DFT results

Calculations on ordered Cd0.25Zn0.75S (P3m1) with DFT (PBEsol) yield a computed smallest direct gap of 1.529 eV. Measurements on Cd0.25Zn0.75S (alloy, P63mc) find a band gap of 3.2 eV (film, optical absorption).

With DFT (PBE), we obtain for wurtzite ZnSe (P63mc) a computed smallest direct gap of 1.182 eV. In the lab, it shows a band gap of 2.8 eV (wurtzite, 0 K, direct).

With PBE0@PBE, we obtain for Li2ZrF6 (P-31m) (+1% biaxial strain in the (0001) plane, other dimensions held) a computed smallest direct gap of 10.41 eV.

With HSEsol, we obtain for WMoTe4 (P-6m2) a computed smallest direct gap of 1.381 eV.

With HSE06@PBE, we obtain for an isolated sheet of NaBiCl4 (+1% biaxial strain in its plane) a computed smallest direct gap of 3.975 eV.

With DFT (r2SCAN), we obtain for AgZnBiS4 (I-4) (at 0.5 GPa) a computed smallest direct gap of 0.226 eV.

With GFN1-xTB (tight binding), we obtain for ordered Hf0.25Ti0.75O2 (P2) a computed smallest direct gap of 1.800 eV.

Calculations on CaSnO3 (R3m) (at 8 GPa) with DFT (r2SCAN) yield a computed smallest direct gap of 4.387 eV.

With RPBE, we obtain for In2Ga3AlN6 (P3m1) a computed smallest direct gap of 1.230 eV.

With HSE06@PBE, we obtain for Ge5Si9 (Cm) (+1.2% shear strain between [001] and [010]) a computed smallest direct gap of 1.536 eV.

Calculations on Cd2SSe (P3m1) (on the lattice of Hg2SSe) with SCAN yield a computed smallest direct gap of 0.944 eV.

Calculations on NaOH (Pbcm) (+0.75% biaxial strain in the (010) plane) with DFT (PBEsol) yield a computed smallest direct gap of 3.313 eV.

Calculations on InAl3NAs3 (Cm) (+3% biaxial strain in the (001) plane, other dimensions held) with HSE06@PBE yield a computed smallest direct gap of 0.876 eV.

With revPBE, we obtain for ZnHgSSe (Pmm2) (remark: doubtful: the gap is so narrow that the bands may be crossed or inverted) a computed smallest direct gap of 0.139 eV.

Calculations on Zn3SSeTe (Cm) with TPSS yield a computed smallest direct gap of 1.186 eV.

With DFT (PBEsol), we obtain for Cd3SO6 (P21/m) a computed smallest direct gap of 0.189 eV.

Calculations on WMoS2Se2 (Cm) (+1.5% biaxial strain in the (100) plane, other dimensions held) with DFT (LDA) yield a computed smallest direct gap of 1.284 eV. As measured, WMoS2Se2 (alloy, P63/mmc) has an optical gap of 1.74 eV (nanostructure, UV-Vis absorbance).

Calculations on CsCl-type CsBr (Pm-3m) with DFT (r2SCAN) yield a computed smallest direct gap of 5.170 eV. Experiment gives CsBr (Pm-3m) a band gap of 7.3 eV (CsCl type, mostly low-temperature values).

With GW (G₀W₀@PBE), we obtain for 2H-SnS2 (P-3m1) (-1.6% biaxial strain in the (0001) plane) a computed smallest direct gap of 2.685 eV. In the lab, unstrained SnS2 (CdI2 type, P-3m1) shows a smallest direct gap of 2.88 eV (single crystal, forbidden direct transitions, optical absorption).

Calculations on BeZnS2 (P3m1) with optB88-vdW yield a computed smallest direct gap of 3.278 eV.

Calculations on AlBN2 (Pmma) with HSE06@PBE yield a computed smallest direct gap of 4.017 eV.

With PBE+D3(BJ), we obtain for AgAuBr2 (P3m1) (at 0.5 GPa) (remark: doubtful: the gap is so narrow that the bands may be crossed or inverted) a computed smallest direct gap of 0.216 eV.

With BLYP+D3(BJ), we obtain for cubic Ca2Si a computed smallest direct gap of 0.787 eV. Experimentally, Ca2Si (Pnma) has a band gap of 0.9 eV (298 K).

With PBEsol0, we obtain for NaLaTi2O6 (P4/mmm) (+5.4% shear strain between [100] and [001]) a computed smallest direct gap of 4.282 eV.